According to DFT (PBEsol), TlScLi2S2Se2 (P1) (-2.25% axial strain in the [010] direction) has a cell volume per atom of 24 Å³/atom.

According to PET-OMAD-S (machine-learned potential), Ga6InP7 (R3m) (under an applied pressure of 6 GPa) has a cell volume per atom of 19 Å³/atom.

At the r²SCAN+rVV10 level, Zn3PbHgS3Te2 (Cm) shows a cell volume per atom of 26 Å³/atom.

At the BEEF-vdW level, RuNb3 (C2/m) shows a cell volume per atom of 17 Å³/atom.

According to vdW-DF-C09, SnHgCuNaSe4 (I-4) (biaxially strained by +2.4% in the (110) plane) has a cell volume per atom of 28 Å³/atom.

At the rVV10 level, MoTiW2S8 (P3m1) shows a cell volume per atom of 19 Å³/atom.

At the PET-MAD-S 1.6 (machine-learned potential) level, Zn2Cu2Ca (I4/mmm) shows a cell volume per atom of 17 Å³/atom.

At the Stillinger-Weber (force field) level, ordered Cd0.75Hg0.25S0.75Te0.25 (Pc) shows a cell volume per atom of 27 Å³/atom.

At the DFT (r2SCAN) level, Ru2Ag (P63/mmc) shows a cell volume per atom of 15 Å³/atom.

At the DFT (r2SCAN) level, NbAlPb2O6 (Fm-3m) shows a cell volume per atom of 12 Å³/atom.

According to SCAN, Pd5AuAs (P4/mmm) has a cell volume per atom of 16 Å³/atom.

At the PET-MAD-S 1.6+D3(BJ) (machine-learned potential) level, post-perovskite MgGeO3 (biaxially strained by -1% in the (010) plane) shows a cell volume per atom of 9 Å³/atom. In the lab, unstrained MgGeO3 (C2/c) shows a volume of 10.88 Å³/atom (293 K, diffraction).

According to DFT (LDA), In3PdIr2Mg3 (P-62m) has a cell volume per atom of 17 Å³/atom.

At the DFT (LDA) level, BaSrNBr (R-3m) shows a cell volume per atom of 25 Å³/atom.

According to PET-MAD-S 1.6 (machine-learned potential), HfTi5N6 (P-6m2) has a cell volume per atom of 10 Å³/atom.

At the DFT (PBEsol) level, ordered Ba0.5Sr0.5CuSF (P4mm) shows a cell volume per atom of 17 Å³/atom.

According to DFT (LDA), Hf2Si3C5 (I-4m2) has a cell volume per atom of 12 Å³/atom.

According to PET-MAD-S 1.6 (machine-learned potential), Al4PN3 (P-43m) has a cell volume per atom of 13 Å³/atom.

According to DFT (LDA), LiNbO3-type ZnPbO3 (R3c) has a cell volume per atom of 12 Å³/atom.

At the DFT (r2SCAN) level, Cu2MgGeTe4 (I-42m) shows a cell volume per atom of 28 Å³/atom.

At the DFT (LDA) level, Y2O2Te (I4/mmm) shows a cell volume per atom of 18 Å³/atom.

At the EAM (force field) level, D03 AlCu3 (biaxially strained by +2% in the (111) plane) shows a cell volume per atom of 14 Å³/atom.

According to PET-MAD-S 1.6 (machine-learned potential), Pd3GeSi2 (P4/mmm) has a cell volume per atom of 15 Å³/atom.

At the optPBE-vdW level, ordered Ta0.5Nb0.5Ir2Al3 (I4/mmm) shows a cell volume per atom of 15 Å³/atom.

According to GFN1-xTB (tight binding), In4NAs3 (P3m1) (under an applied pressure of 3 GPa) has a cell volume per atom of 24 Å³/atom.

According to r²SCAN+D3(BJ)-ATM, PdLaGeP (P4/nmm) has a cell volume per atom of 21 Å³/atom.

At the hybrid DFT (HSE06) level, BiAgF4 (I41/amd) (biaxially strained by +1.6% in the (001) plane) shows a cell volume per atom of 16 Å³/atom.

At the hybrid DFT (HSE06) level, ordered In0.2Ga0.8Sb (R3m) (biaxially strained by +2.4% in the (0001) plane) shows a cell volume per atom of 31 Å³/atom.

At the PET-OMat-S+D3(BJ) (machine-learned potential) level, Sn2ZrS3Se3 (P3m1) (biaxially strained by -0.5% in the (0001) plane) shows a cell volume per atom of 24 Å³/atom.

According to BEEF-vdW, AlNiCu (P4mm) has a cell volume per atom of 12 Å³/atom.

According to DFT (LDA), kesterite-type ZnCu2GeSe4 has a cell volume per atom of 21 Å³/atom. As measured, ZnCu2GeSe4 (I-42m) has a volume of 21.73 Å³/atom (diffraction).

According to hybrid DFT (HSE06), Pb3STe2 (P-3m1) has a cell volume per atom of 32 Å³/atom.